With DFT (LDA), we obtain for titanium dioxide in P6₂22, no. 180 a V/N of 19 A^3/atom. Experimentally, TiO2 (P42/mnm) has a volume of 10.41 Å³/atom (diffraction).

With DFT (PBEsol), we obtain for Ti₄GeSi in P4/mcc, no. 124 a V/N of 15 A^3/atom.

Calculations on GaSc₄N₅ in Immm, no. 71 with PET-OMat-S (machine-learned potential) yield a V/N of 11 A^3/atom.

Calculations on Pt₂Mo₂TiTa₃ in I4mm, no. 107 with EAM (force field) yield a V/N of 17 A^3/atom.

Calculations on Ni3PdAl4 in R3 with MACE-MPA-0 (machine-learned potential) yield a V/N of 13 A^3/atom.

Calculations on Mo5Al3 in I4/mcm with DFT (r2SCAN) yield a V/N of 15 A^3/atom.

Calculations on Nb₂Ti₂CN₃ in P4/mmm, no. 123 with DFT (r2SCAN) yield a V/N of 10 A^3/atom.

Calculations on Ta3V3RhNi in R3 with MS-B86bl yield a V/N of 15 A^3/atom.

Calculations on CoRhCaP₂ in I4̄m2, no. 119 with PET-OMat-S (machine-learned potential) yield a V/N of 15 A^3/atom.

With BEEF-vdW, we obtain for SiBiTe₃ in P3̄1m, no. 162 a V/N of 37 A^3/atom.

With DFT (r2SCAN), we obtain for VHf₂N₂ in C2/m, no. 12 a V/N of 12 A^3/atom.

With PET-OMat-S (machine-learned potential), we obtain for Ni₄CuAg₄ in C2/m, no. 12 a V/N of 14 A^3/atom.